First-principles data

Crystal	Space group	Case	Method	Result	experiment
Pt3Ni	P4/mmm	uniaxial ε_[001] = +1.6%, ε_⊥ = 0	AM05	density of electronic states g(E) within roughly 0.2 eV on either side of the Fermi level 1.569 states/eV per atom; average electron speed at the Fermi level 3.154 10⁵ m/s; DOS spin polarization near E_F -26.61 %; highest spin magnetic moment among all atomic sites 0.782 Bohr magnetons	-
RuGa2	Fddd	-	HSE06 hybrid DFT	lattice constant a 4.725 Å; b lattice parameter 8.173 Å; lattice parameter c 8.680 Å; ρ_calc 9.530 g cm⁻³; nearest-neighbor distance averaged over all atoms 2.556 Å; distance from gallium to the closest atom in its first coordination shell 2.556 Å	a = 8.19, c = 8.712 Å (orthorhombic TiSi2 type, ceramic, powder XRD, on the paper's own axes)
LiBiO3	R3c	-	GW (G0W0@PBEsol)	theoretical band-gap energy 1.6 eV	LiBiO3 (Pccn): band gap = 1.63 eV
Mg3WNi12	P4/mmm	-	PBEsol+SOC	net spin moment 0.1 Bohr magnetons per atom	-